DFT results

## F$_6$Li$_2$Pb (space group P$\bar{3}$1m)
DFT (PBEsol) results
Voigt–Reuss–Hill shear modulus: 33.39 GPa
modulus of elasticity (Hill average): 84.26 GPa
C$_{11}$: 93.48 GPa
C$_{12}$: 32.88 GPa
C$_{13}$: 44.79 GPa

## Bi$_2$In$_4$SSe (space group I$\bar{4}$m2)
r2SCAN meta-GGA results
formation energy: -0.29 eV per atom

## RuCo4Ni (space group Amm2)
SevenNet-l3i5 (machine-learned potential) results
bulk modulus: 208 GPa

## perovskite KNiF3 (space group Pm-3m)
r2SCAN meta-GGA results
maximum local spin moment: 1.702 Bohr magnetons
observed: ordered moment 1.9 μB (perovskite, for Ni, neutron diffraction)

## SnS (space group Pm-3m)
HSE06 hybrid DFT results
computed band gap E$_g$: 0.00 eV
observed: SnS (alpha-SnS, orthorhombic Pnma): band gap 1.05 eV

## AgC$_2$N$_3$ (space group Pnma), at 4 GPa
HSE06 hybrid DFT results
computed E$_g$ (direct): 5.015 eV

## C$_{14}$H$_{12}$O$_8$S$_4$ (space group P$\bar{1}$), +3.6% uniaxial strain parallel to [100]
GW (G0W0@r2SCAN) results
computed band gap E$_g$: 3.03 eV

## N (space group Cmcm), at 3 GPa
HSE06+D3 results
V/N: 15.7 A^3/atom